AgGaSSe (Pc, monoclinic), P1 atomic arrangement with 50% mixed pairs
functional: DFT-PBE
ΔE_f: -0.48 eV atom⁻¹

Ru2CTe (Pmn21, orthorhombic)
functional: DFT-PBE
DOS near E_F (about ±0.2 eV): 0.584 states/eV per atom

WNbCN (P4/mmm, tetragonal), lattice fixed to that of TiNbCN
functional: DFT-PBEsol
remark: doubtful
mean Fermi velocity ⟨v_F⟩: 6.239 10⁵ m/s

ordered PbHf0.5Ti0.5O3 (P4mm, tetragonal), at a pressure of 20 GPa
functional: DFT-HSE06
theoretical minimum direct band gap: 2.978 eV

TaVO5 (Cmcm, orthorhombic)
functional: DFT-r2SCAN
ΔE_f: -2.65 eV atom⁻¹

ZrOHCl (Pmm2)
functional: DFT (LDA)
remark: doubtful: it includes the strain energy of another functional's geometry
ΔE_f: -1.59 eV atom⁻¹

ordered Cd0.5Zn0.5Se (R3m, rhombohedral)
functional: Stillinger-Weber (force field)
cell volume per atom: 25.1 Å³/atom

ordered Zr0.25Ti0.75O2 (P2/m, monoclinic), biaxially strained by +3% in the (100) plane, cell otherwise fixed
functional: DFT-PBE
remark: doubtful
effective mass of electrons: 1.07 m_0

AuBNBr (P3m1, trigonal), lattice fixed to that of AuBNCl
functional: AM05
mean Fermi velocity ⟨v_F⟩: 2.025 10⁵ m/s

ordered W0.5Mo0.5S0.25Te1.75 (Pm, monoclinic), +2% axial strain along [100] at fixed cross-section
functional: rev-vdW-DF2
reciprocal of the direction-averaged inverse hole effective mass: 1.896 m_0
energy relative to the unstrained structure: 3.825 meV per atom
σ_uniaxial (tensile > 0): 2.537 GPa

Ru5Rh (P-3m1, trigonal)
functional: revPBE
theoretical band gap: 0.00 eV

YBi2O4Cl (P4/mmm, tetragonal), +0.75% (110) biaxial strain
functional: DFT-PBEsol
lattice parameter a: 3.854 Å
lattice parameter c: 8.896 Å
mass per unit volume: 7.619 g/cm^3
avg. NN distance r_NN: 2.386 Å
smallest first-neighbour distance of chlorine: 3.344 Å
longest center-to-vertex distance in the Cl coordination polyhedron: 3.854 Å
experiment: unstrained YBi2O4Cl (P4/mmm): a = 3.85, c = 8.884 Å (synchrotron powder XRD)

BaSrCrO3 (Imm2, orthorhombic)
functional: DFT-PBEsol
remark: not the ground state
ΔE_f: -2.32 eV atom⁻¹

ordered MoS0.5Se1.5, ultrathin sheet
functional: r²SCAN+rVV10
remark: doubtful
electron affinity: 4.25 eV

Co2PtNiSi4 (Pm), -2% biaxial strain in the (001) plane
functional: DFT-PBEsol
lattice parameter a: 5.040 Å
unit-cell edge length b: 3.261 Å
lattice parameter c: 5.902 Å
mass per unit volume: 8.286 g/cm^3
avg. NN distance r_NN: 2.265 Å
smallest first-neighbour distance of cobalt: 2.211 Å

Sr2SnS4 (Ama2), -1% uniaxial strain along [100]
functional: DFT-PBEsol
cell volume per atom: 26.2 Å³/atom
experiment: unstrained Sr2SnS4 (Ama2): volume 26.61 Å³/atom (diffraction)

antifluorite K2Se (Fm-3m, cubic)
functional: DFT-PBE
cell volume per atom: 38.6 Å³/atom
experiment: volume 37.69 Å³/atom (diffraction)

wurtzite CdSe (P63mc, hexagonal), +2% axial strain in the [0001] direction
functional: PET-OMAD-S+D3(BJ) (machine-learned potential)
lowest ω_opt(Γ) (< 0 if imaginary): 30.15 cm⁻¹

NiCuAl2 (P4/mmm), +3.6% biaxial strain in the (001) plane
functional: PW91
lowest ω_opt(Γ) (< 0 if imaginary): 146.3 cm⁻¹

ordered Hf0.375Zr0.125Ti0.5Si (Pm, monoclinic)
functional: PET-OMat-S (machine-learned potential)
remark: without LO-TO splitting
maximum zone-center phonon frequency (no LO-TO splitting): 414 cm⁻¹

NiPd (R-3m, rhombohedral)
functional: LAK
net spin moment: 0.55 μB/atom

Ba2SrTi3O9 (Cmmm, orthorhombic), +1% (001) biaxial strain
functional: DFT-r2SCAN
theoretical band gap: 2.14 eV

NiAl (P63/mmc, hexagonal)
functional: WC
DOS near E_F (about ±0.2 eV): 0.323 states/eV per atom

LiAg3 (Pm-3m, cubic)
functional: r²SCAN+D3(BJ)-ATM
cell volume per atom: 16.2 Å³/atom

ordered GaSe0.5S0.5, ultrathin sheet, ε = +2% along the shortest lattice translation, zero transverse strain
functional: PBE+D3(BJ)
remark: doubtful
electron affinity: 3.86 eV

AuCu3Sn4 (P2/m, monoclinic), at a pressure of 3 GPa
functional: PET-OMAD-S (machine-learned potential)
cell volume per atom: 18.7 Å³/atom

GeO, ultrathin sheet
functional: DFT-PBEsol
remark: without LO-TO splitting
maximum zone-center phonon frequency (no LO-TO splitting): 573 cm⁻¹

BaSnS3 (Imma)
functional: DFT-PBE
mass per unit volume: 4.485 g/cm^3
avg. NN distance r_NN: 2.701 Å
lattice parameter a: 7.071 Å
unit-cell edge length b: 10.08 Å
lattice parameter c: 7.317 Å
average distance from the S site to its 2 nearest neighbors: 2.595 Å
experiment: BaSnS3 (monoclinic): density 4.14 g/cm³ (experimental)

ScCdInO4 (R3m), at 6 GPa
functional: DFT-PBE
ΔV/V: -4.046 %

rocksalt TiN (Fm-3m, cubic)
functional: PET-MAD-S 1.6 (machine-learned potential)
remark: without LO-TO splitting
maximum zone-center phonon frequency (no LO-TO splitting): 535 cm⁻¹

MgV2O4 (Cmcm, orthorhombic)
functional: DFT-PBE
net spin moment: 0.47 μB/atom

Al6PN5 (P31m, trigonal)
functional: DFT-r2SCAN
remark: doubtful
reciprocal of the direction-averaged inverse hole effective mass: 0.838 m_0